Computed values

At the DFT-PBEsol level, a (010) film of BeNi₃Al₂ (roughly 12 Å in thickness, corresponding to a {110} face of the cubic parent) shows a theoretical E_gap of 0.00 eV.
According to PBE+D3(BJ), a Nb_{W} center in 2H-WSe₂ (sublattice concentration 1/8) has an a-axis length of 3.299 Å, a lattice parameter c of 12.64 Å, an average distance from the impurity site to the 6 nearest atoms of 2.562 Å and a relative variation of the volume per atom of 0.223 %.
At the DFT (LDA) level, GeSiO4 (space group P21/c) (remark: doubtful: it includes the strain energy of another functional's geometry) shows a ΔEf of -2.53 eV per atom.
According to DFT-PBEsol, the (010) surface of beta-Ag₂Te (space group P2₁/c) (4.4 Å slab) has an E_vac − E_CBM of 3.99 eV.
At the optB88-vdW level, TaMoN (space group P4/nmm) shows a density of states within about 0.2 eV of the Fermi energy of 0.276 states/eV per atom.
According to AM05, zinc-blende CdTe has a compression modulus of 39 GPa. In the lab, CdTe (F-43m) shows a bulk modulus of 42.1 GPa.
According to DFT-PBE, Ni₃In₂Sb₂ (space group C2/m) has a minimum atomic pair distance r_min of 2.626 Å.
At the SCC-DFTB (tight binding) level, β-tin Si (space group I4₁/amd) shows a cell volume per atom of 16.6 Å³ per atom. Measurements on Si (Fd-3m) find a volume of 20.02 Å³/atom (diffraction).